{"formula": "Ag2NiSn", "sg": "Pmn21", "xc": "DFT (PBEsol)", "average volume per atom [Å^3/atom]": 16}
{"formula": "Se", "sg": "P3₁21, No. 152", "xc": "DFT (LDA)", "D_calc [g cm⁻³]": 5.745, "mean distance to the closest neighbouring atom [Å]": 2.447, "lattice constant a [Å]": 3.928, "unit cell dimension c [Å]": 5.124, "average distance from the Se site to its 2 nearest neighbors [Å]": 2.447, "expt.": "a = 4.3, c = 4.89 Å (diffraction); Se (phase not stated): density = 4.81 g/cm³ (printed as specific gravity)"}
{"formula": "LiAg2", "sg": "P-62m", "case": "-2.4% uniaxial strain along [1-100]", "xc": "DFT (PBE)", "remark": "doubtful: the k-mesh, or the interpolation on it, may be too coarse", "density of states N(E) averaged over approximately E_F ± 0.2 eV [states/eV per atom]": 0.250}
{"formula": "GaAlSb2", "sg": "P3m1", "case": "+0.75% uniaxial strain along [11-20]", "xc": "PBE+D3", "calculated minimum direct band gap [eV]": 0.370}
{"formula": "W3MoS8", "sg": "Imm2", "case": "-3% biaxial strain in the (010) plane", "xc": "PBE+D3(BJ)", "harmonic mean of the directional hole effective masses [mₑ]": 0.809, "strain energy per atom [meV atom⁻¹]": 30.75, "average in-plane stress (σ_xx + σ_yy)/2 (tensile > 0) [GPa]": -9.957}
{"formula": "HfZrSe₄", "sg": "P3̄m1, No. 164", "case": "+2% biaxial strain in the (0001) plane", "xc": "PBE+D3(BJ)", "calculated minimum direct band gap [eV]": 0.825}
{"formula": "LuInGa₂O₆", "sg": "R3, No. 146", "xc": "MACE-MPA-0 (machine-learned potential)", "bulk elastic modulus [GPa]": 154}
{"formula": "Ba₂ZrTiO₆", "sg": "P4/mmm, No. 123", "case": "started as P4/mmm", "xc": "DFT (PBE)", "average volume per atom [Å^3/atom]": 14}
{"formula": "Mg₆Se₅Te", "sg": "P3m1, No. 156", "xc": "DFT (r2SCAN)", "remark": "without LO-TO splitting", "highest Γ-point phonon frequency [cm⁻¹]": 330}
{"formula": "Ti₄Ga₂CN", "sg": "P3̄m1, No. 164", "xc": "SevenNet-0 (machine-learned potential)", "C44 [GPa]": 59.71}
{"formula": "W3MoTe8", "sg": "P-6m2", "case": "+3% biaxial strain in the (0001) plane, other dimensions held", "xc": "rev-vdW-DF2", "harmonic mean of the directional hole effective masses [mₑ]": 1.184, "strain energy per atom [meV atom⁻¹]": 21.01, "average in-plane stress (σ_xx + σ_yy)/2 (tensile > 0) [GPa]": 4.218}
{"formula": "Zn6S5Te", "sg": "P3m1", "xc": "DFT (PBEsol)", "remark": "without LO-TO splitting", "highest Γ-point phonon frequency [cm⁻¹]": 339}
{"formula": "NiAs-type SnCu", "sg": "P63/mmc", "case": "-4.5% uniaxial strain along [0001]", "xc": "DFT (PBEsol)", "remark": "doubtful", "strain energy per atom [meV atom⁻¹]": 19.16}
{"formula": "NiAs-type PtBi", "sg": "P6₃/mmc, No. 194", "xc": "DFT (r2SCAN)", "density of states N(E) averaged over approximately E_F ± 0.2 eV [states/eV per atom]": 0.439, "average v_F [10⁵ m/s]": 9.501}
{"formula": "GeSi5", "sg": "C2/m", "case": "+2% uniaxial strain along [010]", "xc": "hybrid DFT (HSE06)", "calculated E_gap [eV]": 1.0}
{"formula": "Cr4Fe2C", "sg": "Fd-3m", "xc": "DFT (PBE)", "maximum spin magnetic moment on a single atom [μB]": 1.410}
{"formula": "Cu₂ZnSnS₄", "sg": "I4̄2m, No. 121", "case": "+1.5% uniaxial strain along [001]", "xc": "DFT (PBE)", "strain energy per atom [meV atom⁻¹]": 0.693, "uniaxial stress (tension positive) [GPa]": 0.761}
{"formula": "InAlAsSb", "sg": "R3m, No. 160", "case": "-0.5% uniaxial strain along [0001]", "xc": "DFT (PBE)", "lattice constant a [Å]": 4.400, "unit cell dimension c [Å]": 21.30, "D_calc [g cm⁻³]": 4.721, "mean distance to the closest neighbouring atom [Å]": 2.582, "shortest Sb–neighbor distance in the first coordination shell [Å]": 2.691, "maximum first-shell bond length around antimony [Å]": 2.858}
{"formula": "InAlO₃", "sg": "R3̄c, No. 167", "xc": "DFT (PBE)", "CBM effective mass [mₑ]": 0.27}
{"formula": "Li₂SnWSe₆", "sg": "R3, No. 146", "xc": "rSCAN", "calculated E_gap [eV]": 0.3}
{"formula": "IrMn", "sg": "P4/mmm, No. 123", "case": "+1.5% uniaxial strain along [110]", "xc": "DFT (LDA)", "remark": "doubtful", "maximum spin magnetic moment on a single atom [μB]": 0.782}
{"formula": "Sr₂ZnH₆", "sg": "I4/mmm, No. 139", "xc": "PET-MAD-S 1.6 (machine-learned potential)", "average volume per atom [Å^3/atom]": 12}
{"formula": "ZrSeTe", "case": "sheet", "xc": "MACE-MPA-0 (machine-learned potential)", "formation energy [eV per atom]": -1.0}
{"formula": "MoSeS", "sg": "C2/m, No. 12", "case": "-1% biaxial strain in the (100) plane", "xc": "DFT (LDA)", "remark": "doubtful", "CBM effective mass [mₑ]": 0.51}
{"formula": "Ag₂CO₃", "sg": "P6₃/mmc, No. 194", "xc": "DFT (PBE)", "CBM effective mass [mₑ]": 0.50}
{"formula": "Y3Ga2N5", "sg": "C2/m", "case": "on the lattice of Sc3Ga2N5", "xc": "DFT (PBEsol)", "mean distance to the closest neighbouring atom [Å]": 2.071, "average distance from the Y site to its 6 nearest neighbors [Å]": 2.239}
{"formula": "W₂RhCo₅", "sg": "Amm2, No. 38", "xc": "PET-OMat-S (machine-learned potential)", "remark": "without LO-TO splitting", "highest Γ-point phonon frequency [cm⁻¹]": 297}
{"formula": "W2S3Se", "sg": "Cm", "case": "-0.5% uniaxial strain along [010]", "xc": "PBE+D3(BJ)", "calculated E_gap [eV]": 0.9}
{"formula": "NaPSeTe", "sg": "R3m, No. 160", "xc": "PET-MAD-S 1.6 (machine-learned potential)", "remark": "without LO-TO splitting", "highest Γ-point phonon frequency [cm⁻¹]": 314}
{"formula": "SnGe₂Si₂", "sg": "R3m, No. 160", "case": "-1.2% biaxial strain in the (0001) plane", "xc": "DFT (PBE)", "calculated E_gap [eV]": 0.0}
{"formula": "Mg5Se4Te", "sg": "I-4m2", "xc": "PBEsol0", "calculated E_gap [eV]": 3.3}
{"formula": "wurtzite InP", "sg": "P63mc", "case": "at 1.5 GPa", "xc": "PET-MAD-S 1.6 (machine-learned potential)", "remark": "without LO-TO splitting", "highest Γ-point phonon frequency [cm⁻¹]": 332, "expt.": "InP (F-43m): highest zone-centre phonon = 304 cm⁻¹ (at room temperature, by Raman scattering, on a single crystal)"}